## B12PbSn in P4/mmm, #123
DFT (PBE) results
a: 4.211 Å
c-axis length: 8.422 Å
D_calc: 5.066 g/cm³
mean nearest-neighbor separation: 1.905 Å
shortest B–neighbor distance in the first coordination shell: 1.700 Å
first-shell B bond distance (max.): 1.773 Å

## Ru4Mn3 in R3, at 10 GPa
DFT (PBE) results
a: 6.880 Å
c-axis length: 6.344 Å
D_calc: 10.90 g/cm³
mean nearest-neighbor separation: 2.543 Å
⟨dNN⟩ (Mn site, 12-fold coordination): 2.590 Å

## ZrHf2Se6 in P-31m, #162
PBE+D3(BJ) results
volume: 24.3 Å^3/atom

## Fe in Im-3m, +1.6% biaxial strain in the (001) plane, other dimensions held
DFT-LDA results
magnetic moment per atom: 2.03 μ_B/atom
observed: unstrained Fe (bcc, Im-3m): saturation moment per atom 2.2 μB

## rock-salt SnTe in Fm-3m
DFT (PBEsol) results
remark: without LO-TO splitting
highest optical phonon frequency at Γ: 31 cm^-1
observed: zone-centre TO phonon 3.2 meV (rock salt, 4 K)

## ReEuC4 in Pbam, #55
PBE+U results
magnetic moment per atom: 0.00 μ_B/atom

## AlGa2LuO6 in R3, #146, fixed ScGa2AlO6 cell
DFT (PBE) results
computed energy band gap: 3.72 eV

## Rb3K3MnO4 in P63mc
PBE+U results
largest atomic spin magnetic moment: 4.500 μ_B

## BaLi4N2 in I4_1/amd, #141
PET-MAD-S 1.6 (machine-learned potential) results
ΔEf: -0.52 eV per atom

## In2AsSb in Pmn21
r2SCAN meta-GGA results
lowest zone-center optical phonon frequency (negative if imaginary): 40.04 cm^-1

## zinc-blende indium(III) arsenide, -3% (001) biaxial strain, out-of-plane dimension fixed
GFN1-xTB (tight binding) results
lowest zone-center optical phonon frequency (negative if imaginary): 254.4 cm^-1

## SrPbZr2O6 in I-42m, -3% biaxial strain in the (001) plane
MACE-MPA-0 (machine-learned potential) results
lowest zone-center optical phonon frequency (negative if imaginary): -73.10 cm^-1

## TiGeO4 in Cmmm, #65
DFT (PBEsol) results
volume: 9.9 Å^3/atom

## In4As3Sb in Fmm2, #42
GFN1-xTB (tight binding) results
volume: 29.7 Å^3/atom

## BaSnHfZrO6 in I-4
MACE-MPA-0 (machine-learned potential) results
lowest zone-center optical phonon frequency (negative if imaginary): -95.16 cm^-1

## ZrFe2BaO6 in R3, #146
PET-OMat-S (machine-learned potential) results
lowest zone-center optical phonon frequency (negative if imaginary): 121.8 cm^-1

## Sn2NiCu5 in Amm2, #38, biaxially strained by -1% in the (010) plane
DFT (PBEsol) results
average DOS within approximately ±0.2 eV of the Fermi level: 0.394 states/eV per atom
average of the two in-plane principal stresses (tension taken as positive): -1.401 GPa

## 2H-WSSe in P63mc
PBE+D3(BJ) results
ΔE vs. P-6m2 order: -6.392 meV atom⁻¹

## W2Se3S, sheet
PW91 results
remark: doubtful
EA: 3.87 eV

## NbWTe4, sheet, +1% biaxial strain in its plane
PET-OMat-S (machine-learned potential) results
remark: without LO-TO splitting
highest optical phonon frequency at Γ: 253 cm^-1

## FeEu3O in Pm-3m, #221
SevenNet-0 (machine-learned potential) results
volume: 25.8 Å^3/atom

## GeSiN2O in Cm, #8
DFT (PBEsol) results
computed direct gap Eg,dir: 3.553 eV

## Mo2Hf2N3 in R3m, #160
DFT (PBEsol) results
volume: 12.0 Å^3/atom

## MoWSe2Te2 in P-6m2, #187, biaxially strained by -0.75% in the (0001) plane
optB88-vdW results
remark: doubtful: the gap is so narrow that the bands may be crossed or inverted
computed energy band gap: 0.11 eV

## HfO2 in P42/nmc, at 8 GPa
HSE06 hybrid DFT results
computed energy band gap: 6.12 eV
observed: HfO2 (phase not stated) at ambient pressure: band gap 5.9 eV

## Cs2Ga2SO3 in R-3m
LAK results
volume: 22.6 Å^3/atom

## GaMnGd3S7 in P6_3, #173
PBE+U results
ΔEf: -1.82 eV per atom

## Si2GeO6 in C222, #21
LAK results
computed direct gap Eg,dir: 5.264 eV

## tetragonal zirconium oxide, at 5 gigapascals
r2SCAN meta-GGA results
remark: without LO-TO splitting
highest optical phonon frequency at Γ: 672 cm^-1
observed: ZrO2 (tetragonal, P42/nmc) at ambient pressure: highest zone-centre phonon 648 cm⁻¹ (powder, Raman spectroscopy)

## MoTeC2Se2 in P2/m, #10
SevenNet-0 (machine-learned potential) results
remark: doubtful: it relaxed to a cell whose proportions differ from the given one's by over 8%
lowest zone-center optical phonon frequency (negative if imaginary): -285.1 cm^-1

## strontium hydride in Pnma, #62, fixed BaH2 cell
PBEsol+D3(BJ) results
computed energy band gap: 2.89 eV

## wolframite-type nickel(II) tungstate, antiferromagnetic order between adjacent (001) planes
DFT (PBE) results
largest atomic spin magnetic moment: 1.524 μ_B
total energy relative to the FM-initialised calculation: -13.45 meV per Ni atom
observed: NiWO4 (P2/c): ordered moment 2.25 μB (single crystal, for Ni, single-crystal neutron diffraction)